Computed values

Within HISS+SOC, barium zinc oxysulfide (BaZnOS) (P6_3mc) is found to have a computed band gap of 4.1 eV. When BaZnOS (Cmcm) is measured, the band gap is 3.9 eV (powder, diffuse reflectance). Within DFT-HSE06, Cs3PS3 (R3m) is found to have a computed band gap of 3.3 eV. AgHg2InS4 (I-42m) was studied in r2SCANh, where its computed band gap equals 0.8 eV. Within SG4, SnGe3S2Se2 (R3m) (under biaxial strain of -1.5% in the (0001) plane) is found to have a computed band gap of 0.0 eV. Within DFT-HSE06, Cd2ZnSTe2 (I-4m2) is found to have a computed band gap of 1.5 eV. Within HISS, MnSiO3 (R-3) (+1.6% biaxial strain in the (0001) plane) is found to have a computed band gap of 6.4 eV. Within DFT-HSE06, A15 Nb3Sb (at 2 gigapascals) is found to have a computed band gap of 0.0 eV. Measurements on Nb3Sb (A15, Pm-3n) at ambient pressure find a band gap of 0 eV (a metal, no gap). Bi3AsSe6 (R3m) (under biaxial strain of +1% in the (0001) plane) was studied in r2SCAN+D4, where its computed band gap equals 0.3 eV.